Calculated properties

orthorhombic SrPbCuO3 in Imm2 | PBE+D3 | calculated band gap: 0.00 eV
hexagonal MoPI in P-6m2 | DFT (PBE) | density of states within about 0.2 eV of the Fermi level: 0.831 states/eV per atom
tetragonal strontium zirconate in I4/mcm | DFT (PBEsol) | volume: 13.7 Å³/atom; vs lab value: SrZrO3 (Pnma): volume 13.79 Å³/atom (diffraction)
hexagonal Hf3Ti2Si3 in P6_3/mcm | PET-OMAD-S (machine-learned potential) | energy of formation: -0.87 eV/atom
tetragonal BiNiO2S in P4mm | DFT (PBE) | energy of formation: -0.67 eV/atom
Sc2GeSb2Se7 in P-3m1, +1.5% biaxial strain in the (0001) plane | hybrid DFT (HSE06) | calculated band gap: 0.75 eV
tetragonal LuScO2Cl2 in P4mm | SevenNet-l3i5+D3(BJ) (machine-learned potential) (remark: doubtful: it relaxed to a cell whose proportions differ from the given one's by over 8%) | shear modulus (Hill average): 25.04 GPa | Young's modulus (Hill average): 67.29 GPa | elastic constant C11: 191.9 GPa | elastic constant C12: 78.50 GPa | elastic constant C13: 64.97 GPa | elastic constant C33: 51.71 GPa
monoclinic Hf2N2O in Cm, +6.75% shear strain between [010] and [100] | PBE0@PBE | calculated band gap: 3.71 eV
tetragonal Hf2Li in I4/mmm | DFT (PBEsol) | elastic Debye temperature: 211.8 K
monoclinic ordered In0.25Ga0.5Al0.25P in Cm | LAK (remark: doubtful: it includes the strain energy of another functional's geometry) | energy of formation: -0.54 eV/atom
hexagonal Pb6SSe4Te in P-6m2 | DFT-LDA | mean electron mass: 0.24 m_e
orthorhombic ordered HfNb0.5Ta0.5Si2 in Pmmm, at 12 GPa | DFT (PBE) | volume: 15.5 Å³/atom
monoclinic ordered Hf0.25Zr0.75O2 in P2 | MACE-MPA-0 (machine-learned potential) | volume: 12.9 Å³/atom
rhombohedral ordered Ga0.5Al0.5As0.5Sb0.5 in R3m, at 1 GPa | DFT-LDA | calculated smallest direct gap: 0.582 eV
rhombohedral Li2SbNbO6 in R3 | revPBE | calculated band gap: 2.20 eV
cubic MoIrSi in F-43m | PET-OMat-S (machine-learned potential) | lowest optical phonon at the zone centre (negative if imaginary): 235.9 cm⁻¹
rhombohedral ordered SnS1.75Te0.25 in R3m, -1% biaxial strain in the (0001) plane | DFT (PBEsol) | strain normal to the (0001) plane: 0.478 %
orthorhombic MgZn2O3 in Cmc2_1 | PET-MAD-S 1.6 (machine-learned potential) | volume: 11.8 Å³/atom
rock-salt HfN in Fm-3m, +3% biaxial strain in the (001) plane, other dimensions held | DFT-LDA | calculated band gap: 0.00 eV; vs lab value: unstrained HfN (Fm-3m): band gap 0 eV (a metal, no gap)
rhombohedral AlB5N6 in R32 | PBE+D4 | calculated smallest direct gap: 3.727 eV
tetragonal K2HgTiTe4 in I-42m, -4.5% biaxial strain in the (001) plane | DFT (PBE) | energy relative to the unstrained cell: 17.00 meV/atom | mean in-plane stress, positive in tension: -1.823 GPa
monoclinic ZrWN in Cm | PET-MAD-S 1.6 (machine-learned potential) | volume: 13.7 Å³/atom
monoclinic ordered Sn1.5Ge0.5SiN4 in C2, +0.8% uniaxial strain along [010] | DFT (PBE) | hole mass (harmonic mean over directions): 1.579 m_e | energy relative to the unstrained cell: 0.270 meV/atom | uniaxial stress, positive in tension: 0.909 GPa
monoclinic ordered Zr0.25Ti0.75O2 in P2/m, -3% biaxial strain in the (010) plane, other dimensions held | hybrid DFT (HSE06) | calculated smallest direct gap: 3.784 eV
Tl2Ba2CuO6 in I4/mmm | DFT (PBEsol) | calculated band gap: 0.00 eV
tetragonal LiZnPS4 (lithium zinc thiophosphate) in I-4 | DFT (PBEsol) | static permittivity: 7.7
double perovskite Ba2CaIrO6, +2.4% uniaxial strain along [001] | DFT (PBE) (remark: not the ground state) | uniaxial stress, positive in tension: 3.941 GPa
β-bismuth monoiodide, +3.6% biaxial strain in the (100) plane | HSE06@PBE | calculated smallest direct gap: 0.732 eV; vs lab value: BiI (C2/m): band gap 0.14 eV (ARPES on cleaved)
rhombohedral Hf5C4N in R-3m, +3.6% biaxial strain in the (0001) plane, other dimensions held | DFT (r2SCAN) | density of states within about 0.2 eV of the Fermi level: 0.136 states/eV per atom | energy relative to the unstrained cell: 58.44 meV/atom | mean in-plane stress, positive in tension: 19.94 GPa
tetragonal Fe7CoPdNi5 in P4mm, -1% biaxial strain in the (001) plane | DFT (PBEsol) | net moment: 1.62 μB/atom
luzonite-type Al0.25Ga0.75As | DFT (r2SCAN) | hole mass (harmonic mean over directions): 0.158 m_e
monoclinic GaB5N4P2 in Cm, at 1 GPa | DFT-LDA | volume: 11.7 Å³/atom